| formula | space group | system | functional | remark | result | measured |
|---|---|---|---|---|---|---|
| CuAuO2 | #166 | - | r²SCAN | - | largest spin moment within a sphere 0.89 μB | - |
| InHfSbO6 | #163 | - | r²SCAN | - | theoretical least direct gap with spin-orbit coupling 2.94 eV | - |
| cubic zirconium oxysulfide | - | - | r²SCAN | - | bulk over shear modulus 2.45; longitudinal sound speed 6.68 km/s; transverse sound speed 3.44 km/s; mean sound speed 3.85 km/s; Debye temperature 459 K; minimum lattice thermal conductivity 1.2 W/(m K) | - |
| Li4MnSc3S8 | #166 | - | r²SCAN | - | net magnetic moment 0.2 μB/atom | - |
| SrAg2BiSb | #129 | - | r2SCAN+rVV10 | - | permittivity at 633 nm (ε1) 11; permittivity at 633 nm (ε2) 12 | - |
| Ti3V3Au2 | #25 | - | r²SCAN | - | formation energy -0.3 eV/atom | - |
| Sr2Zr3O8 | C2/m | - | r²SCAN | - | elastic constant (C11) 156 GPa; elastic constant (C12) 58.7 GPa; elastic constant (C13) 77.1 GPa; elastic constant (C22) 233 GPa; elastic constant (C23) 105 GPa; elastic constant (C33) 201 GPa | - |
| tin(II) tetrachloroaluminate (Al2SnCl8) | #15 | - | r2SCAN+rVV10 | - | nearest neighbours (Al–Cl) 2.12 Å; nearest neighbours (Sn–Cl) 2.87 Å | - |
| Rb2Ag2ThTe4 | #12 | - | r2SCAN+rVV10 shifted to the HSE06 gap | - | refractive index at long wavelengths 2.64; electronic permittivity 6.96; refractive index at 589 nm 3.06; birefringence at long wavelengths 0.166; birefringence at 589 nm 0.299; onset of direct absorption at 1 per μm 2.03 eV | - |
| Ag2PdCr2S6 | #12 | - | r2SCAN shifted to the HSE06 gap | - | refractive index at 589 nm (along c) 3.43; refractive index at 589 nm (along b) 3.77; refractive index at 589 nm (perpendicular to the bc plane) 3.97 | - |
| FrMgSbTe3 | #11 | 121Sb Mössbauer spectrum | r2SCAN+rVV10 | - | isomer shift against InSb (Sb) -6.81 mm/s; quadrupole coupling (Sb) 3.17 mm/s; field gradient Vzz (Sb) -7.22 ×10²¹ V/m²; field gradient's asymmetry (Sb) 0.12 | - |
| NbCo4Ni | #216 | - | r²SCAN | - | interband ε2 (3 eV) 23; interband ε2 (5 eV) 7.3 | - |
| C14H14O5 | #2 | - | r2SCAN+rVV10 | - | mean Bader charge (C) 0.36 e; mean Bader charge (H) 0.06 e; mean Bader charge (O) -1.18 e | - |
| orthorhombic chromium molybdate | - | - | r2SCAN+U | - | shear modulus 34.1 GPa; Young's modulus 80.6 GPa; Poisson ratio 0.18; density 3.55 g/cm³; hydrostatic bulk modulus 39.4 GPa; universal anisotropy index 0.81 | Cr2Mo3O12 (monoclinic P2_1/a (alpha), P21/c): bulk modulus 28.7 GPa (high-pressure synchrotron powder XRD) |
| CoNi3Si2 | #72 | - | r²SCAN | - | colour CIELAB (L*) 79; colour CIELAB (a*) 0.00; colour CIELAB (b*) 4; colour CIELAB (C*) 4 | - |
| Ta3Nb2Pt | P4/mmm | - | r²SCAN | metallic, and in good metals electrons carry most of the heat | bulk over shear modulus 3.84; longitudinal sound speed 4.45 km/s; transverse sound speed 1.96 km/s; mean sound speed 2.21 km/s; Debye temperature 253 K; minimum lattice thermal conductivity 0.69 W/(m K) | - |